half-Heusler IrSbTi; v2-sregTM; mean electron mass: 0.68 m_e
MgAg2SnTe4 in I-4, +2.4% uniaxial strain along [100], other dimensions held; HSE (remark: without LO-TO splitting); top optical phonon: 238 cm-1
Ba4Ge4MgZn3 in I-42m; SevenNet-l3i5 (machine-learned potential); energy of formation: -0.49 eV/atom
Ga4NP2Sb in P3m1, +1% uniaxial strain along [1-100]; r²SCAN; volume: 19.9 Å³/atom
BaPtIn5 in P4/mmm; WC; density of states within about 0.2 eV of the Fermi level: 0.374 states/eV per atom
LiOSeY in R3m; RPA@r²SCAN; energy of formation: -2.44 eV/atom
RuIr2 in P-3m1; GGA-PBEsol; elastic constant C13: 180.7 GPa; elastic constant C33: 761.8 GPa; elastic constant C44: 217.6 GPa; Poisson's ratio (Hill average): 0.235; longitudinal speed of sound in a polycrystal: 6.010 km/s; transverse speed of sound in a polycrystal: 3.538 km/s
Ba2O6ScZr in Fm-3m; SevenNet-l3i5 (machine-learned potential); shear modulus (Hill average): 64.41 GPa; Young's modulus (Hill average): 166.3 GPa; elastic constant C11: 235.6 GPa; elastic constant C12: 80.89 GPa; elastic constant C44: 56.98 GPa; Poisson's ratio (Hill average): 0.291
L12 Ir3Nb, +1% uniaxial strain along [111]; PET-OMAD-S (machine-learned potential); lowest optical phonon at the zone centre (negative if imaginary): 133.9 cm⁻¹
ordered ZnS0.2Se0.8 in R3m, -2.4% biaxial strain in the (11-20) plane; optB86b-vdW; calculated smallest direct gap: 1.338 eV; vs measured: ZnS0.2Se0.8 (P63mc): band gap 2.84 eV (nanostructure, UV-vis absorption edge)
BiGaGe2 in I-42d; r²SCAN; density: 6.404 g/cm³; mean distance to the nearest neighbour: 2.550 Å; lattice constant a: 6.020 Å; lattice constant c: 12.13 Å; mean distance from the Bi site to its 4 nearest neighbours: 2.765 Å
Rb2KI3 in P-3m1; GGA-PBEsol; static permittivity: 5.4